DFT results

Within DFT-r2SCAN, Ti4PtAuC3 in P21/m is found to have a bulk elastic modulus of 204 GPa. tetragonal Li2PbCd13Se16 in No. 121 was studied in r2SCAN+rVV10, where its bulk elastic modulus equals 45 GPa. Within DFT-r2SCAN, monoclinic Ag23Hg(AsO4)7(SO4) in No. 5 is found to have a bulk elastic modulus of 74 GPa. hexagonal Ga2GeO5 in No. 174 was studied in DFT-r2SCAN, where its cell volume per atom equals 13.2 Å³ per atom. Within DFT-r2SCAN, rhombohedral Sc2SiTe in No. 166 is found to have a cell volume per atom of 23.2 Å³ per atom. The (0001) surface of trigonal LaZr2N3 in No. 164 was studied in DFT-r2SCAN, where its specific surface energy equals 1.68 J/m2. Within r2SCAN+rVV10, rhombohedral KGaO2 in No. 166 is found to have a cell volume per atom of 11.9 Å³ per atom. In experiments on KGaO2 (Pbca), the volume is 15.07 Å³/atom (diffraction). Within DFT-HSE06, GeO2 in I-42d is found to have a cell volume per atom of 13.1 Å³ per atom. In the lab, GeO2 (P42/mnm) shows a volume of 9.20 Å³/atom (diffraction). Within DFT-r2SCAN, monoclinic SrLa16Au24Al7 in No. 8 is found to have a bulk elastic modulus of 74 GPa. Within DFT-r2SCAN, the (10-11) surface of rhombohedral CsInO2 in No. 166 is found to have a specific surface energy of 0.25 J/m2. Within DFT-r2SCAN, MnPd15PS15 in P1 is found to have a cell volume per atom of 17.4 Å³ per atom. Cd19Te15Se4 in P3 was studied in r2SCAN+rVV10, where its cell volume per atom equals 34.0 Å³ per atom. cubic TlAs in No. 216 was studied in r2SCAN+rVV10, where its enthalpy of formation equals 0.09 eV/atom. Within r2SCAN+rVV10, the (11-21) surface of trigonal LiCdZnTe3 in No. 164 is found to have a specific surface energy of 0.26 J/m2. zircon-type ScPO4 was studied in DFT-r2SCAN, where its total magnetic moment per atom equals 0.00 μB/atom. calcite (CaCO3) was studied in DFT-r2SCAN, where its hole self-trapping energy equals 0.92 eV and its self-trapped hole (STH) level above Ev equals 2.10 eV. Within DFT-r2SCAN, the (101) surface of orthorhombic Ta2ReFeAl2 in No. 63 is found to have a specific surface energy of 2.46 J/m2. tetragonal IrPtSn4 in No. 123 was studied in RPBE (remark: on (101)), where its potential of zero charge (RPBE) equals -0.59 V and its electrochemical double layer capacitance per unit area at the RPBE level equals 16.1 μF/cm². cubic Co3CuAl4 in No. 229 was studied in DFT-r2SCAN, where its enthalpy of formation equals -0.45 eV/atom. Within r2SCAN0, rhombohedral SrPd7ClF15 in No. 146 is found to have a calculated bandgap of 3.99 eV. Within r2SCAN+rVV10, rhombohedral Ti3(BO3)4 in No. 148 is found to have an enthalpy of formation of -2.85 eV/atom. CoNiSi in Pmc21 was studied in DFT-r2SCAN, where its crystallographic density Dx equals 7.65 g/cm³, its energy above the lowest-energy combination of other phases equals 9 meV/atom, its cohesive energy per atom equals 5.10 eV/atom and its N(EF) equals 0.48 per eV per atom. Within DFT-r2SCAN, InAsO4 in Cmcm is found to have a bulk elastic modulus of 84 GPa. Within r2SCAN+rVV10, trigonal Cs2Pd9Pt4Rh2Te30 in No. 147 is found to have an enthalpy of formation of -0.40 eV/atom. Rb3Mg2ICl6 in I4/mmm was studied in r2SCAN+rVV10, where its calculated bandgap equals 4.49 eV. 2H-WSe2 (scheme: MBD-FI, parts: layers) was studied in HSE06 without dispersion (on r2SCAN+rVV10's structures), where its HSE06 exfoliation energy without dispersion correction equals -2.3 meV/Å². Within DFT-r2SCAN, the (100) surface of K3BiO3 in I-43m is found to have an IP of 3.68 eV. triclinic CsAg2AsSeS3 in No. 1 was studied in r2SCAN+rVV10, where its total magnetic moment per atom equals 0.00 μB/atom. monoclinic HfV3O9 in No. 9 was studied in r2SCAN+U, where its bulk elastic modulus equals 37 GPa. hexagonal CsNi27Ge9Te18 in No. 187 was studied in r2SCAN+rVV10, where its enthalpy of formation equals -0.24 eV/atom. The (0001) surface of trigonal Pb3Ta2S4 in No. 164 was studied in vdW-DF3-opt2, where its specific surface energy equals 0.37 J/m2. tetragonal CsLaOs4Si4 in No. 123 was studied in DFT-PBEsol, where its crystallographic density Dx equals 9.21 g/cm³, its energy above the lowest-energy combination of other phases equals 188 meV/atom and its N(EF) equals 0.66 per eV per atom.